Simulation summary

| Crystal | Space group | Case | experimental value | Method | Volume per atom [Å³/atom] |
|---|---|---|---|---|---|
| tetragonal Ga₂STe₂ | I4₁md, No. 109 | - | - | PBEsol | 33.6 |
| MgZn2S3 | P3m1 | - | - | r2SCAN | 20.6 |
| orthorhombic ClOSc | Pmmn, No. 59 | - | - | rev-vdW-DF2 | 18.6 |
| hexagonal Ga₂PdPtTi₂ | P6̄m2, No. 187 | at 16 GPa | - | PBEsol | 13.7 |
| 3C-CSi | - | +4.5% biaxial strain in the (111) plane | unstrained CSi (F-43m): volume 10.35 Å³/atom (diffraction) | GFN1-xTB (tight binding) | 12.1 |
| cubic Ru | Pm3̄n, No. 223 | - | Ru (P63/mmc): volume 13.57 Å³/atom (diffraction) | r2SCAN | 13.9 |
| orthorhombic GeNi₄Y | Cmmm, No. 65 | - | - | HSE06 | 13.8 |
| orthorhombic Ga₂LaPdSi | Imm2, No. 44 | - | - | r2SCAN | 19.0 |